Simulation summary

Fe1 Mn1 Ni1 (Fmm2, #42) by MEAM (force field) => shear modulus (VRH average) 53.77 GPa, VRH Young's modulus 145.2 GPa [measured: Fe1 Mn1 Ni1 (alloy, Fm-3m): shear modulus = 76.1 GPa (293 K)]
As2 In3 P1 (Imm2, #44) by DFT (PBEsol) (remark: doubtful) => shear modulus (VRH average) 26.15 GPa, VRH Young's modulus 68.36 GPa, Poisson's ratio (Hill) 0.307, Vickers hardness predicted by an empirical model 3.949 GPa, speed of sound (longitudinal, polycrystalline) 4.196 km/s, transverse wave speed cT in a polycrystalline solid 2.215 km/s
Cd1 S2 Zn1 (P3m1, #156) by DFT-LDA => shear modulus (VRH average) 24.75 GPa, VRH Young's modulus 66.60 GPa, C11 101.4 GPa, C12 55.00 GPa, C13 50.19 GPa
Mn1 O6 Sr2 Zr1 (P4/mmm, #123) by CHGNet 0.3.0 (machine-learned potential) => shear modulus (VRH average) 64.59 GPa, VRH Young's modulus 167.0 GPa, C11 240.4 GPa, C12 70.25 GPa, C13 78.19 GPa, C33 276.2 GPa
titanium nitride (TiN) (Fm-3m, #225), constrained to the TiC lattice by MACE-MPA-0 (machine-learned potential) => shear modulus (VRH average) 137.4 GPa, VRH Young's modulus 336.0 GPa, C11 411.7 GPa, C12 97.41 GPa, C44 125.6 GPa, Poisson's ratio (Hill) 0.223 [measured: unstrained TiN (Fm-3m): shear modulus = 173 GPa (Brillouin scattering), Young's modulus = 440 GPa, Poisson's ratio = 0.22; unstrained TiN (cubic, Fm-3m): C11 = 625 GPa, C12 = 171 GPa, C44 = 163 GPa]
zinc germanium arsenide (ZnGeAs2) (P-4m2, #115) by DFT (PBE) => shear modulus (VRH average) 33.37 GPa, VRH Young's modulus 84.32 GPa, relative energy vs. the I-42d polymorph 25.63 meV atom⁻¹, Poisson's ratio (Hill) 0.263, speed of sound (longitudinal, polycrystalline) 4.524 km/s, transverse wave speed cT in a polycrystalline solid 2.565 km/s [measured: ZnGeAs2 (I-42d): transverse speed of sound = 2.73 km/s]
cesium hexachlorotungstate(IV) (Cs2WCl6) (Fm-3m, #225), constrained to the Rb2WCl6 lattice by PET-MAD-S 1.6 (machine-learned potential) => shear modulus (VRH average) 9.00 GPa, VRH Young's modulus 23.86 GPa, C11 28.69 GPa, C12 19.79 GPa, C44 14.37 GPa, Poisson's ratio (Hill) 0.325
B2 MnNi (Pm-3m, #221), constrained to the MnZn lattice by PET-OMat-S (machine-learned potential) => shear modulus (VRH average) 45.25 GPa, VRH Young's modulus 119.5 GPa, C11 139.0 GPa, C12 96.43 GPa, C44 74.56 GPa, Poisson's ratio (Hill) 0.320